{"compound": "TaO(AsO4)", "space_group": "Pnma, #62", "method": "GGA-PBEsol", "formation enthalpy [eV atom⁻¹]": -2.07}
{"compound": "SrSnGe", "space_group": "P3m1, #156", "method": "GGA-PBEsol", "formation enthalpy [eV atom⁻¹]": -0.54}
{"compound": "YCrF6", "space_group": "R-3, #148", "method": "r²SCAN+U", "formation enthalpy [eV atom⁻¹]": -3.61}
{"compound": "CuHfTaSe5", "space_group": "Cmc21", "method": "r²SCAN+rVV10", "formation enthalpy [eV atom⁻¹]": -0.98}
{"compound": "Cu2ICl", "space_group": "P-3m1, #164", "method": "r²SCAN+rVV10", "formation enthalpy [eV atom⁻¹]": -0.34}
{"compound": "TlH2PO4", "space_group": "Pca2_1, #29", "method": "r²SCAN+rVV10", "formation enthalpy [eV atom⁻¹]": -1.69}
{"compound": "NaFeO2", "space_group": "Fd-3m", "measured": "Na2Fe2O4 (phase not stated): formation enthalpy = -1330.5 kJ/mol (298 K)", "method": "r²SCAN+U", "formation enthalpy [eV atom⁻¹]": -1.77}
{"compound": "BiSCl", "space_group": "P3m1", "measured": "BiSCl (Pnma): formation enthalpy = -207.5 kJ/mol (powder, 298 K, decomposition pressure measurements)", "method": "r²SCAN+rVV10", "formation enthalpy [eV atom⁻¹]": -0.78}